First-principles data

With vdW-DF-cx, we obtain for the (010) facet of SrZrSe3 (Pnma, #62) (d_slab = 5.9 Å) an electron affinity (EA) of 4.3 eV.
Calculations on the (11-20) facet of In3Ga2PSb4 (R3m, #160) (d_slab = 4.4 Å) with HSEsol (remark: doubtful: this k-mesh is coarse for a metal) yield an electron affinity (EA) of 3.7 eV.
With HISS+SOC, we obtain for the (010) facet of CaZnTeO5 (C2/c, #15) (d_slab = 9.2 Å) an electron affinity (EA) of 3.5 eV.
Calculations on the (010) facet of YNbO4 (P2/c, #13) (d_slab = 10.8 Å) with r2SCAN yield an electron affinity (EA) of 3.7 eV.
Calculations on the (100) facet of ordered In0.8Ga0.2P (I-4, #82) (d_slab = 9.1 Å) with optB88-vdW yield an electron affinity (EA) of 3.4 eV.
With HSE06, we obtain for the (11-20) facet of KLiS (P6_3/mmc, #194) (d_slab = 6.2 Å) an electron affinity (EA) of 1.8 eV.
Calculations on the (010) facet of HfGeO4 (Cmmm, #65) (d_slab = 6.6 Å) with HSE06@PBE yield an electron affinity (EA) of 4.9 eV.
Calculations on the (100) facet of InAl4P4As (Imm2, #44) (d_slab = 7.9 Å) with r2SCAN yield an electron affinity (EA) of 4.1 eV.
Calculations on the (010) facet of ScAlTa2O8 (Cmmm, #65) (d_slab = 10.1 Å) with r2SCAN yield an electron affinity (EA) of 4.7 eV.
With N12-SX, we obtain for the (110) facet of KLiZnTe2 (C2/m, #12) (d_slab = 8.3 Å) an electron affinity (EA) of 2.0 eV.
With PBEsol, we obtain for the (100) facet of RbZnInAs2 (C2/m, #12) (d_slab = 6.7 Å) an electron affinity (EA) of 3.3 eV.
Calculations on a sheet of NbSe2IBr (P-1) (2 layers) with r²SCAN+D3(BJ) yield an electron affinity (EA) of 4.1 eV.
Calculations on a sheet of HfW2O8 (P-3m1) (1 layer) with rVV10 yield an electron affinity (EA) of 5.2 eV.
Calculations on the (11-20) facet of NiF3 (R-3, #148) (d_slab = 4.8 Å) with HSE06 yield an electron affinity (EA) of 7.9 eV.
Calculations on the (10-10) surface of GaBiTe2 (R-3m) (7.6 Å film) with r2SCAN yield an electron affinity (EA) of 4.2 eV.
With HSE06, we obtain for a 2D form of GeS (P3m1, #156) (2-layer stack) (remark: doubtful) an electron affinity (EA) of 4.9 eV. In experiments on GeS (Pnma), the electron affinity is 4.11 eV (photoemission ionisation energy minus band gap).
With r2SCAN, we obtain for a 2D form of In3GaTe3Se (remark: doubtful) an electron affinity (EA) of 4.4 eV.
With optB86b-vdW, we obtain for the (100) facet of Sr4SbBr5 (C2/m, #12) (d_slab = 9.2 Å) an electron affinity (EA) of 2.2 eV.
Calculations on the (010) facet of GaAlS3 (Pnma, #62) (d_slab = 7.1 Å) with HSE06 yield an electron affinity (EA) of 3.6 eV.
Calculations on the (100) facet of Cd4HgSSe4 (Imm2, #44) (d_slab = 8.6 Å) with r2SCAN yield an electron affinity (EA) of 4.4 eV.
With HSE06, we obtain for the (110) facet of KO (Cmce, #64) (d_slab = 4.8 Å) an electron affinity (EA) of 0.7 eV.
With HSEsol, we obtain for the (100) facet of ordered Cd0.25Zn0.75O (I-42m, #121) (d_slab = 11.7 Å) an electron affinity (EA) of 6.1 eV.
With TASK, we obtain for the (101) facet of Ag2HgBr4 (I-42m, #121) (d_slab = 10.7 Å) an electron affinity (EA) of 4.4 eV.
Calculations on the (010) facet of lithium azide (LiN3) (C2/m, #12) (d_slab = 8.2 Å) with optB86b-vdW yield an electron affinity (EA) of 2.1 eV.